{"formula": "Co1 Mo2 S4", "sg": "C2/m", "case": "(001)-plane biaxial strain: +0.5%", "xc": "DFT (PBEsol)", "average DOS within approximately ±0.2 eV of the Fermi level [states/eV per atom]": 0.515, "strain energy per atom [meV atom⁻¹]": 0.520, "average in-plane normal stress (+ tensile, − compressive) [GPa]": 1.211}
{"formula": "Al2 Ga1 P4 Sc1", "sg": "P4/mmm", "xc": "DFT (r2SCAN)", "average DOS within approximately ±0.2 eV of the Fermi level [states/eV per atom]": 0.251}
{"formula": "Si3Ge3N8", "sg": "C2", "xc": "DFT (PBEsol)", "unit cell dimension a [Å]": 9.368, "unit cell dimension b [Å]": 6.640, "cell parameter along the c axis [Å]": 6.578, "ρ [g/cm3]": 4.709, "average nearest-neighbour interatomic distance [Å]": 1.764, "β angle of the conventional unit cell [°]": 134.5}
{"formula": "ZrO2", "sg": "P42/nmc", "case": "+1.2% biaxial strain in the (001) plane", "xc": "rigid-ion Morse (force field)", "remark": "doubtful", "cell volume per atom [Å³/atom]": 11, "measured": "unstrained ZrO2 (P42/nmc): volume 11.16 Å³/atom (diffraction)"}
{"formula": "palmierite-type Sr3P2O8", "case": "under uniaxial strain of +1% in the [11-20] direction", "xc": "DFT (r2SCAN)", "cell volume per atom [Å³/atom]": 13, "measured": "unstrained Sr3P2O8 (R-3m): volume 12.69 Å³/atom (diffraction)"}
{"formula": "Hf1 O6 Sn1 Sr2", "sg": "I4/m", "xc": "DFT (r2SCAN)", "cell volume per atom [Å³/atom]": 13}
{"formula": "Sn4 Te5 Zn1", "sg": "I4/mmm", "xc": "PET-OMAD-S (machine-learned potential)", "cell volume per atom [Å³/atom]": 29}
{"formula": "delafossite CuInO2", "case": "(0001)-plane biaxial strain: +2%", "xc": "DFT (PBE)", "cell volume per atom [Å³/atom]": 15, "measured": "unstrained CuInO2 (R-3m): volume 13.60 Å³/atom (diffraction)"}
{"formula": "ordered In0.8Al0.2P", "sg": "R3m", "xc": "DFT (PBEsol)", "average electron effective mass [m₀]": 0.08}
{"formula": "CoNi4Si10", "sg": "Immm", "xc": "PET-OMat-S (machine-learned potential)", "cell volume per atom [Å³/atom]": 13}
{"formula": "SrMn2Nb2O9", "sg": "Cmc21", "xc": "DFT (r2SCAN)", "maximum site-projected spin moment [μB]": 3.800}
{"formula": "Ba2 O6 Pb1 Zr1", "sg": "Fm-3m", "case": "-3% biaxial strain in (001), no Poisson relaxation", "xc": "PBE+rVV10L", "remark": "doubtful", "directional harmonic mean hole mass ⟨1/mh*⟩⁻¹ [m₀]": 1.182}